Calculated properties

[GGA-PBEsol] TiV₂Ru (F4̄3m): lowest optical phonon at the zone centre (negative if imaginary) = 221.0 cm⁻¹, electron-phonon coupling constant λ = 0.466, electrons' mean free path at 300 K = 4.931 nm
[PET-OMAD-S (machine-learned potential)] Na₂ZnSiSe₄ (I4̄): lowest optical phonon at the zone centre (negative if imaginary) = 46.37 cm⁻¹
[GGA-PBEsol] MgBeZn2O4 (I-42m): lowest optical phonon at the zone centre (negative if imaginary) = 163.7 cm⁻¹
[HSE06] NbAgRu (P6₃/mmc), on the lattice of NbCuAg: lowest optical phonon at the zone centre (negative if imaginary) = -80.20 cm⁻¹
[r²SCAN] SrPtO₃ (Imma), +1% biaxial strain in the (100) plane: lowest optical phonon at the zone centre (negative if imaginary) = 98.75 cm⁻¹
[r²SCAN] KAgZn3O4 (Cm): lowest optical phonon at the zone centre (negative if imaginary) = -41.78 cm⁻¹
[r²SCAN] MgVFe₄ (F4̄3m) (remark: doubtful): lowest optical phonon at the zone centre (negative if imaginary) = 152.6 cm⁻¹
[r²SCAN] Sr₂Lu₂Cu₂Se₃S₃ (Cm), -1.5% uniaxial strain along [010]: lowest optical phonon at the zone centre (negative if imaginary) = 52.46 cm⁻¹, mean electronic relative permittivity = 6.413, long-wavelength refractive index (mean over directions) = 2.532
[HSE12] CoPd₇ (Fm3̄m): lowest optical phonon at the zone centre (negative if imaginary) = 89.00 cm⁻¹
[r²SCAN] Cu₆As₂O₆SeS (R3): lowest optical phonon at the zone centre (negative if imaginary) = -54.02 cm⁻¹
[GGA-PBEsol] SiSn (P6₃mc), -1.5% biaxial strain in the (0001) plane: lowest optical phonon at the zone centre (negative if imaginary) = 34.59 cm⁻¹
[GGA-PBEsol] Ta₂Hf₂Ru (I4/mmm): lowest optical phonon at the zone centre (negative if imaginary) = 80.70 cm⁻¹, resistivity from phonons at 300 K (in the basal plane) = 37.52 μΩ cm, resistivity from phonons at 300 K (along c) = 134.0 μΩ cm, electron-phonon coupling constant λ = 1.050, electrons' mean free path at 300 K = 1.998 nm
[MACE-MPA-0 (machine-learned potential)] HfGeTe (P4/nmm): lowest optical phonon at the zone centre (negative if imaginary) = 74.69 cm⁻¹
[GGA-PBEsol] In2AlNAs2 (I-4m2): lowest optical phonon at the zone centre (negative if imaginary) = 59.98 cm⁻¹
[SevenNet-0+D3(BJ) (machine-learned potential)] ZnHfSiO₅ (C2/c): lowest optical phonon at the zone centre (negative if imaginary) = -115.3 cm⁻¹
[optB88-vdW] W₃Te₅Se (Cm): lowest optical phonon at the zone centre (negative if imaginary) = 41.59 cm⁻¹
[GGA-PBEsol] wurtzite CdS (P63mc), -1% uniaxial strain along [11-20]: lowest optical phonon at the zone centre (negative if imaginary) = 42.30 cm⁻¹, mean lattice thermal conductivity at 300 K = 13.42 W/(m K), lattice thermal conductivity across the c axis at 300 K = 13.18 W/(m K), lattice thermal conductivity along the c axis at 300 K = 13.92 W/(m K), mean lattice thermal conductivity at 300 K with a single isotope of each element = 14.11 W/(m K); vs measured: unstrained CdS (P63mc): thermal conductivity 16 W/(m K) (300 K); unstrained CdS (greenockite, P63mc): thermal conductivity 14 W/(m K) (in the basal plane), thermal conductivity 16 W/(m K) (along c)
[HSE06] LaNiIn3 (I-4m2): lowest optical phonon at the zone centre (negative if imaginary) = -30.09 cm⁻¹
[r²SCAN] CaHOBr (P6₃mc): lowest optical phonon at the zone centre (negative if imaginary) = 53.35 cm⁻¹, mean electronic relative permittivity = 3.040, long-wavelength refractive index (mean over directions) = 1.744, birefringence (extraordinary less ordinary index) = -0.010
[PET-OMAD-S+D3(BJ) (machine-learned potential)] LiRbNa₂S₂ (P4mm): lowest optical phonon at the zone centre (negative if imaginary) = -111.4 cm⁻¹
[r²SCAN] Mg₂Zn₂TeS₃ (Cm): lowest optical phonon at the zone centre (negative if imaginary) = 54.76 cm⁻¹
[CHGNet 0.3.0 (machine-learned potential)] SrLu₂S₂H₄ (I4/mmm), +1% uniaxial strain along [100]: lowest optical phonon at the zone centre (negative if imaginary) = -124.2 cm⁻¹
[HISS] Ru2Si (I4/mmm), on the lattice of Pt2Si: lowest optical phonon at the zone centre (negative if imaginary) = 113.7 cm⁻¹
[GGA-PBEsol] V₂WIn (P4/mmm): lowest optical phonon at the zone centre (negative if imaginary) = 124.9 cm⁻¹
[SevenNet-l3i5 (machine-learned potential)] platinum(II) sulfide (P4₂/m), -1.5% biaxial strain in the (001) plane: lowest optical phonon at the zone centre (negative if imaginary) = 65.08 cm⁻¹
[r²SCAN] Zn2TeSe (Cm): lowest optical phonon at the zone centre (negative if imaginary) = 39.10 cm⁻¹
[r²SCAN] Y3Ru2Au (P4/mmm): lowest optical phonon at the zone centre (negative if imaginary) = 59.03 cm⁻¹
[HSE06] SrSnWO₆ (P312): lowest optical phonon at the zone centre (negative if imaginary) = 75.17 cm⁻¹
[GGA-PBEsol] Rb₂BiSbO₄ (C2), -1.5% uniaxial strain along [100]: lowest optical phonon at the zone centre (negative if imaginary) = 53.32 cm⁻¹, mean electronic relative permittivity = 3.932, long-wavelength refractive index (mean over directions) = 1.983
[r²SCAN] fluorite-type PtSn₂, +2.4% biaxial strain in the (110) plane: lowest optical phonon at the zone centre (negative if imaginary) = 107.8 cm⁻¹
[SG4] stannite copper zinc germanium sulfide: lowest optical phonon at the zone centre (negative if imaginary) = 75.84 cm⁻¹
[GGA-PBEsol] SrAgLaIn (P4mm): lowest optical phonon at the zone centre (negative if imaginary) = 73.37 cm⁻¹